DFT results

CO3Sr [Pnma]; SevenNet-l3i5 (machine-learned potential); volume: 15 Å^3/atom [lab value: volume = 12.95 Å³/atom (diffraction)]
titanium vanadium oxide (TiV3O8) [P2/m], under biaxial strain of -1.5% in the (001) plane; revPBE; D(E) averaged from about 0.4 eV below to about 0.4 eV above EF: 0.407 states/eV per atom; spin polarization near the Fermi level: 89.28 %; largest atomic spin magnetic moment: 1.131 μ_B
WMoO6 [P21], +3% uniaxial strain along [100], other dimensions held; GGA-PBEsol; elastic strain energy: 4.030 meV/atom; axial stress under uniaxial loading (tensile positive): 3.301 GPa
O3-NaO2Sc [R-3m], biaxially strained by +3% in the (0001) plane, cell otherwise fixed; GGA-PBEsol (remark: without LO-TO splitting); highest Γ-point phonon frequency: 496 cm-1
WMo3S6Se2 [Pm]; PBE0@PBE; theoretical band gap: 2.0 eV
cubic O3PbTi; HSE03; theoretical band gap: 2.5 eV
gallium aluminum arsenide (GaAl5As6) [P3m1]; RPBE; theoretical band gap: 1.5 eV
SSe2TeZn4 [Amm2]; revPBE+D3(BJ); harmonic mean of the directional hole effective masses: 0.254 mₑ